Computed values

tetragonal Ti2LaBaN5 (P4/mmm) (keeping the BaLaTi2O5 lattice) was studied in SCAN, where its density of states within about 0.2 eV of the Fermi level equals 0.601 states/eV per atom.
Within DFT (PBEsol), trigonal Cu2SrGeS4 (P3221) ([11-20] axis strained uniaxially by +1.5%) is found to have a volume of 20.2 Å³/atom. As measured, unstrained Cu2SrGeS4 (P32) has a volume of 20.81 Å³/atom (diffraction).
Within MS-PBEl, orthorhombic AuKRbBr4 (Pmmm) is found to have a density of states within about 0.2 eV of the Fermi level of 0.418 states/eV per atom.
trigonal SnAl2Co2 (P-3m1) (keeping the Co2Al2Ge lattice) was studied in LAK, where its calculated band gap equals 0.00 eV.
TiPdAu (I4mm) was studied in DFT (r2SCAN), where its lattice constant a equals 3.357 Å, its lattice constant c equals 8.522 Å, its density equals 12.15 g/cm³, its mean distance to the nearest neighbour equals 2.723 Å, its shortest distance from Pd to its first shell of neighbours equals 2.713 Å and its longest distance from Pd to its first shell of neighbours equals 2.947 Å.
Within DFT-LDA, 1T-platinum ditelluride is found to have a density of states within about 0.2 eV of the Fermi level of 0.429 states/eV per atom and a mean Fermi velocity of 5.671 10⁵ m/s.
monoclinic Mg2CsI5 (C2) was studied in DFT (r2SCAN), where its mean electron effective mass equals 0.33 m_e.
Within PET-OMat-S (machine-learned potential), tetragonal Mo2Zr5 (I4/mmm) is found to have a bulk modulus of 107 GPa.
monoclinic GaZnAgS3 (Cm) (+2% biaxial strain parallel to (001), zero out-of-plane strain) was studied in mBJ (remark: doubtful), where its hole mass (harmonic mean over directions) equals 1.577 m_e.
Within DFT (PBEsol), tetragonal Ga2Nb3 (P4/mbm) is found to have a volume of 16.4 Å³/atom. When it is measured, the volume is 16.77 Å³/atom (diffraction).
Within MACE-MPA-0 (machine-learned potential), monoclinic Ta2W2C3 (C2/m) is found to have a volume of 11.9 Å³/atom.
Within DFT (PBEsol), monoclinic SnAgCu4 (C2) is found to have a volume of 13.9 Å³/atom.
monoclinic NiZr2S4 (Cm) ([010] axis strained uniaxially by -4.5%) was studied in GFN1-xTB (tight binding) (remark: doubtful: it relaxed to a cell whose proportions differ from the given one's by over 8%), where its volume equals 20.1 Å³/atom.
Within hybrid DFT (HSE06), MgPt4PdSb (P4/mmm) (+1.5% biaxial strain in the (001) plane) is found to have a calculated band gap of 0.00 eV.
rhombohedral Sn7SSe5Te (R3m) (keeping the Ge7SSe5Te lattice) was studied in DFT (r2SCAN), where its calculated band gap equals 0.00 eV.
Within DFT (PBEsol), kesterite-type CZSiS is found to have a bulk modulus of 91 GPa.
Within r²SCAN+rVV10, triclinic C30H12O4 (P-1) (under an applied pressure of 6 GPa) is found to have a mean electron effective mass of 1.84 m_e.
Within DFT (PBEsol), orthorhombic InGaFe (Pmmm) is found to have a volume of 16.7 Å³/atom.
Within PET-OMAD-S (machine-learned potential), Sc4AsTe4 (C2/m) is found to have a formation energy of -1.31 eV/atom.
monoclinic C16H6F4N2O2 (P21/c) (under an applied pressure of 4 GPa) was studied in HISS (remark: doubtful), where its mean electron effective mass equals 3.98 m_e.
Within OFR2, hexagonal GaHf4GeB2 (P-6m2) is found to have a calculated band gap of 0.00 eV.
cubic La6C2InSb (Fm-3m) was studied in MACE-MPA-0 (machine-learned potential) (remark: without LO-TO splitting), where its highest zone-center phonon frequency equals 290 cm-1.
Within PET-OMat-S (machine-learned potential), MoRu3 (Pmm2) (+2% uniaxial strain along [010]) is found to have a volume of 14.4 Å³/atom.
Within DFT (r2SCAN), rhombohedral LuSiO (R-3m) is found to have a formation energy of -2.34 eV/atom.